With rSCAN, we obtain for NbMoAl6 in Cmmm a density of states within about 0.2 eV of the Fermi level of 0.365 states/eV per atom.
With DFT-PBEsol, we obtain for TlGaTeSe in Ama2, orthorhombic a formation energy of -0.42 eV/atom.
Calculations on GaAlN<sub>2</sub> in P3m1, trigonal (under uniaxial strain of +2% in the [0001] direction) with MS2 yield an electron effective mass of 0.22 m_e.
With HSE06@PBE, we obtain for Sn<sub>4</sub>S<sub>3</sub>Se in Imm2, orthorhombic a calculated band gap of 0.64 eV. In the lab, SnS0.75Se0.25 (alloy, orthorhombic, Pnma) shows a smallest direct gap of 1.2 eV (film, UV-Vis transmission).
Calculations on Sn2HfRuO6 in P4/mmm (on the lattice of Sn2HfZrO6) with DFT-HSE06 yield a magnetic moment of 0.21 μB/atom.
With DFT-PBEsol, we obtain for CoCuIn3 in P3m1 (remark: doubtful: it includes the strain energy of another functional's geometry) a formation energy of -0.02 eV/atom.
Calculations on Na2FeF5 in C2/c with PBE+U yield a formation energy of -2.88 eV/atom.
Calculations on D03 Cu<sub>3</sub>Al with DFT-PBE yield an elastic constant C44 of 100.8 GPa.
Calculations on YGa<sub>4</sub>N<sub>5</sub> in C2/m, monoclinic with DFT-r2SCAN (remark: without LO-TO splitting) yield a highest zone-center phonon of 683 cm-1.
Calculations on Na2HgO2 in I4/mmm (+3.6% shear strain between [100] and [001]) with HSE06@PBE yield a calculated smallest direct gap of 3.287 eV.
Calculations on Pb<sub>5</sub>S<sub>4</sub>Te in I-4m2, tetragonal with DFT-HSE06 yield a calculated smallest direct gap of 0.929 eV.
With DFT-PBEsol, we obtain for Ge<sub>3</sub>Si<sub>3</sub>N<sub>8</sub> in C2, monoclinic (biaxial ε<sub>∥</sub> = -3%, (001) plane) a lattice constant a of 9.084 Å, a lattice constant b of 6.439 Å, a lattice constant c of 6.531 Å, a density of 4.922 g/cm³, a mean distance to the nearest neighbour of 1.741 Å and a shortest distance from Si to its first shell of neighbours of 1.714 Å.